Calculations on In2AlN3 (P3m1) (on the lattice of Ga2AlN3) with AM05 yield a reciprocal of the direction-averaged inverse hole effective mass of 0.374 m₀. With PBEsol on HSE06 bands + spin-orbit coupling, we obtain for cubic BAs (F-43m, cubic) (+3% [111] uniaxial strain) a 300 K electron mobility averaged over x, y and z of 777.7 cm²/Vs, an electron mobility along the stress direction at room temperature of 960.4 cm²/Vs, an electron mobility μe at room temperature averaged over directions normal to the stress axis of 686.4 cm²/Vs, a directionally averaged hole mobility at room temperature of 3877 cm²/Vs, a hole mobility along the stress direction at room temperature of 1490 cm²/Vs and an average hole mobility perpendicular to the stress at room temperature of 5070 cm²/Vs. Calculations on VZrTi2N4 (P4/mmm, tetragonal) with PET-OMat-S (machine-learned potential) yield a ΔEf of -1.5 eV atom⁻¹. Calculations on rock-salt CaSe (Fm-3m) (+2% biaxial strain in the (001) plane) with r²SCAN+rVV10 yield a strain energy per atom of 7.957 meV/atom and an average in-plane stress (tensile positive) of 2.403 GPa. With PET-OMat-S (machine-learned potential), we obtain for ordered AlAs0.5Sb0.5 (P-4m2, tetragonal) (+1% equibiaxial strain in (001)) a strain energy per atom of 1.469 meV/atom and an average in-plane stress (tensile positive) of 0.866 GPa. With r²SCAN, we obtain for 4H-Ag (P6_3/mmc, hexagonal) (-3% equibiaxial strain in (0001)) an in-plane ρλ product of 8.081 10⁻¹⁶ Ω m², a (ρλ)_c of 9.008 10⁻¹⁶ Ω m² and an average in-plane stress (tensile positive) of -7.426 GPa. Calculations on Al2BP3 (P3m1, trigonal) with PET-OMat-S (machine-learned potential) yield a mean phonon thermal conductivity κph at a temperature of 300 K of 28.94 W/m·K, a basal-plane (⊥ c) lattice thermal conductivity at room temperature of 27.82 W/m·K, a κL along the c axis at room temperature of 31.16 W/m·K and a lattice thermal conductivity (κxx + κyy + κzz)/3 at room temperature with one isotope per element of 29.04 W/m·K. Calculations on zinc-blende AlAs (F-43m, cubic) with GFN1-xTB (tight binding) yield a cell volume per atom of 22 A^3/atom. When it is measured, the volume is 22.67 Å³/atom (diffraction).